Simulation summary

* PbEuSe2 (space group R-3m): r2SCAN+rVV10 atomic volume 28.9 A^3/atom
* LuB2C (space group Pbam): r²SCAN atomic volume 10.1 A^3/atom
* SrCdFe2O5 (space group Cc): r2SCAN+U atomic volume 12.9 A^3/atom
* Hg(CN)2 (space group I-42d): r2SCAN+rVV10 atomic volume 19.6 A^3/atom; vs experiment: volume 20.90 Å³/atom (diffraction)
* Tl3BO3 (space group P6_3/m): r²SCAN atomic volume 20.1 A^3/atom; vs experiment: volume 20.09 Å³/atom (diffraction)
* LiMnPO4 (space group Pna2_1): r2SCAN+U atomic volume 12.5 A^3/atom; vs experiment: LiMnPO4 (Pnma): volume 10.81 Å³/atom (diffraction)
* CoCdH3 (space group Pm-3m): r²SCAN atomic volume 7.9 A^3/atom
* CsBaRhH6 (space group F-43m): r²SCAN atomic volume 16.3 A^3/atom
* Co3Sn2Ge (space group P6/mmm): r²SCAN atomic volume 16.2 A^3/atom
* Nb2Tl13In2S3 (space group P-6m2): r²SCAN atomic volume 26.4 A^3/atom
* LiMnCrCl6 (space group R3): r²SCAN atomic volume 21.1 A^3/atom
* Y2HfPt3 (space group Immm): r²SCAN atomic volume 20.7 A^3/atom
* TiAl3-type Pd3In (space group I4/mmm): GGA-PBE atomic volume 16.5 A^3/atom
* Cs2AgEuCl6 (space group Fm-3m): r²SCAN atomic volume 31.3 A^3/atom
* Cr2VMoO8 (space group Cm): r2SCANh atomic volume 10.3 A^3/atom
* HoO (space group Fm-3m): r²SCAN atomic volume 13.5 A^3/atom
* Sc2MgGe2 (space group P4/mbm): r²SCAN atomic volume 19.3 A^3/atom
* niningerite (MgS): r2SCAN+rVV10 atomic volume 17.5 A^3/atom; vs experiment: volume 17.61 Å³/atom (diffraction)
* Re6BC3 (space group P-6m2): r²SCAN atomic volume 11.0 A^3/atom
* Nb2VCo (space group P-6m2): r²SCAN atomic volume 15.2 A^3/atom
* Ti5SiAs2 (space group Fmmm): r²SCAN atomic volume 15.6 A^3/atom
* HoPd2Sb (space group Fm-3m): r²SCAN atomic volume 19.2 A^3/atom
* Mo(OH)3 (space group P-1): GGA-PBE atomic volume 8.4 A^3/atom
* Cs2HgPb (space group Cmcm): HSE atomic volume 49.1 A^3/atom